Crystal	Symmetry	Case	Functional	Remark	Result	experiment
cubic Si₃N₄	-	-	PBE+D3(BJ)	doubtful: it includes the strain energy of another functional's geometry	enthalpy of formation -1.27 eV/atom	formation enthalpy = -776 kJ/mol (powder, oxide melt drop solution calorimetry)
trigonal TiSi₃C₄	P3m1	(112̄0) surface, 4.7 Å slab	HSE06	doubtful: the step to a band edge, which was taken from another method's bands, may not hold here	computed VBM–CBM gap 0.43 eV	-
trigonal ZnSiN₂	P3m1	neutral N-on-Si antisite (N_Si), 36-atom simulation cell, with respect to the elemental phases	GGA-PBE	-	E_f 3.15 eV	-
monoclinic Sb₄SeTe₅	P2/m	2D form, 1L nanosheet	HSEsol	-	E_vac − E_VBM 5.26 eV	-
triclinic La₈O₄Se₇S	P1	-	HSE06	-	computed VBM–CBM gap 3.03 eV	-
orthorhombic YHf₂Zr	Pmm2	Hf-site W (W_Hf) (next to 6 Hf, 2 Y and 4 Zr), with 12.5% tungsten	r²SCAN	-	cell parameter a 3.244 Å; length of lattice vector b 5.146 Å; c lattice constant 5.769 Å; average bond length at the dopant site (12 nearest neighbors) 3.203 Å; volumetric strain based on volume per atom -2.309 %	-
Os4Cd3Si3	C2/m	-	r²SCAN	-	closest atom–atom distance 2.432 Å	-
GeSiC	C2/m	Ga substituting for Si, 25% Ga	GGA-PBE	-	density of states within about 0.4 eV of the Fermi energy 0.083 states/eV per atom	-